Calculated properties

1. Be2CuGaS4 [No. 121]: HSE06 enthalpy of formation -0.9 eV atom⁻¹
2. A15 niobium-tin: PET-OMat-S (machine-learned potential) enthalpy of formation -0.2 eV atom⁻¹ [observed: NbSn0.3333 (alloy, Pm-3n): formation enthalpy -21.59 kJ/mol (298 K, Knudsen effusion mass spectrometry at high temperature)]
3. Co2ZnSn4 [No. 166]: BLYP (remark: doubtful: it includes the strain energy of another functional's geometry) enthalpy of formation 0.2 eV atom⁻¹
4. AuCu3-type TmIn3: r2SCAN enthalpy of formation -0.5 eV atom⁻¹
5. Sc4SnSbTe2 [No. 10]: PBEsol enthalpy of formation -1.0 eV atom⁻¹
6. Ni4MnFe3 [No. 139]: PET-OMat-S (machine-learned potential) enthalpy of formation 0.0 eV atom⁻¹
7. ScCoPdAl [No. 216]: SevenNet-l3i5 (machine-learned potential) enthalpy of formation -0.7 eV atom⁻¹
8. Zr3Ti3GaSb2 [No. 189]: SevenNet-0 (machine-learned potential) enthalpy of formation -0.6 eV atom⁻¹